Computed values

Task: estimate the GGA-PBEsol result for BaAgCrTe3 [No. 11].
Answer: unit-cell edge length a 8.075 angstrom, cell parameter along the b axis 4.274 angstrom, lattice parameter c 9.993 angstrom, D_calc 6.853 g/cm3, average nearest-neighbor distance ⟨d_NN⟩ 2.859 angstrom and angle between the a and c axes of the conventional cell 107.2 degrees

Q: What does r²SCAN give for a substitutional hafnium atom (HfIr) in face-centered cubic Ir (1 in 27)?
A: The unit-cell edge length a is 3.859 angstrom, the average distance from the dopant site to its 12 nearest neighbors is 2.725 angstrom and the relative variation of the volume per atom is 1.197 %.

Q: What does r²SCAN give for an iron-for-vanadium substitution (Fe_V) (next to 3 Ge and 7 Si) in V2Mo2Ge3Si5 [No. 38] (1 in 6)?
A: The unit-cell edge length a is 9.079 angstrom, the cell parameter along the b axis is 4.543 angstrom, the lattice parameter c is 7.883 angstrom, the average distance from the dopant site to its 10 nearest neighbors is 2.619 angstrom and the relative variation of the volume per atom is -0.757 %.

Q: What does GGA-PBEsol give for a gallium-for-cobalt substitution (GaCo) (next to 4 Al, 4 Co and 4 Ta) in Ta2Co3Al3 [No. 115] (1 in 12) (remark: doubtful)?
A: The unit-cell edge length a is 3.774 angstrom, the lattice parameter c is 7.660 angstrom, the average distance from the dopant site to its 12 nearest neighbors is 2.721 angstrom and the relative variation of the volume per atom is 1.434 %.

Q: What does r²SCAN give for an antimony-for-vanadium substitution (Sb_V) in Cs2VBr6 [No. 225] (1 in 4)?
A: The unit-cell edge length a is 10.83 angstrom, the average distance from the dopant site to its 6 nearest neighbors is 2.586 angstrom and the relative variation of the volume per atom is 2.498 %.

Task: estimate the HSE result for a rhodium-for-lutetium substitution (Rh_Lu) in LuVO4 [No. 15] (1 in 4).
Answer: unit-cell edge length a 4.957 angstrom, lattice parameter c 10.92 angstrom, average distance from the dopant site to its 8 nearest neighbors 2.292 angstrom and relative variation of the volume per atom -1.680 %

Task: estimate the HSE result for a platinum-for-gold substitution (PtAu) in RbAuCl4 [No. 15] (1 in 6).
Answer: unit-cell edge length a 12.78 angstrom, cell parameter along the b axis 5.987 angstrom, lattice parameter c 10.28 angstrom, average distance from the dopant site to its 4 nearest neighbors 2.264 angstrom and relative variation of the volume per atom 0.253 %

Task: estimate the r2SCAN+rVV10 result for NbMoS2Se2 [No. 2].
Answer: unit-cell edge length a 3.332 angstrom, cell parameter along the b axis 5.756 angstrom and lattice parameter c 12.96 angstrom

Task: estimate the r2SCAN+D3(BJ) result for a selenium-for-bromine substitution (Se_Br) in HfVBr6 [No. 162] (1 in 18).
Answer: unit-cell edge length a 6.605 angstrom, lattice parameter c 6.337 angstrom, average distance from the dopant site to its 2 nearest neighbors 2.471 angstrom and relative variation of the volume per atom -0.774 %

Task: estimate the r²SCAN result for a rubidium-for-radium substitution (RbRa) in Ra2ZrSnO6 [No. 225] (1 in 8).
Answer: unit-cell edge length a 8.414 angstrom, average distance from the dopant site to its 12 nearest neighbors 3.013 angstrom and relative variation of the volume per atom -0.192 %

In the lab, FeTeO3F (P21/c) shows a = 5.067, b = 5.055 Å (single crystal, single-crystal X-ray diffraction, on the paper's own axes).
Q: What does r²SCAN give for FeTeO3F [No. 14] (remark: not the ground state)?
A: The unit-cell edge length a is 5.127 angstrom, the cell parameter along the b axis is 5.062 angstrom and the lattice parameter c is 12.85 angstrom.

Measurements on CuFe2Ge2 (Pmma) find a = 4.98, b = 3.97, c = 6.795 Å (orthorhombic, 300 K, powder X-ray diffraction, on the paper's own axes).
Q: What does GGA-PBEsol give for CuFe2Ge2 [No. 51] (remark: doubtful)?
A: The unit-cell edge length a is 4.862 angstrom, the cell parameter along the b axis is 3.875 angstrom and the lattice parameter c is 6.685 angstrom.

Task: estimate the r²SCAN result for Al substituting for Ga in Y3GaO [Cmcm] (1 in 6).
Answer: unit-cell edge length a 3.682 angstrom, cell parameter along the b axis 12.30 angstrom, lattice parameter c 9.384 angstrom, average distance from the dopant site to its 8 nearest neighbors 3.087 angstrom and relative variation of the volume per atom 0.395 %

Task: estimate the r²SCAN result for ordered AlP0.5As0.5 [No. 1].
Answer: unit-cell edge length a 3.932 angstrom, cell parameter along the b axis 6.809 angstrom and lattice parameter c 13.51 angstrom

Task: estimate the r²SCAN result for Ti2Pd9Ge [P4/mmm].
Answer: unit-cell edge length a 3.891 angstrom and lattice parameter c 11.70 angstrom

Q: What does r²SCAN give for Sc4IrCo2 [No. 166]?
A: The unit-cell edge length a is 4.423 angstrom, the lattice parameter c is 21.48 angstrom, the D_calc is 6.708 g/cm3, the average nearest-neighbor distance ⟨d_NN⟩ is 2.680 angstrom and the shortest interatomic distance is 2.654 angstrom.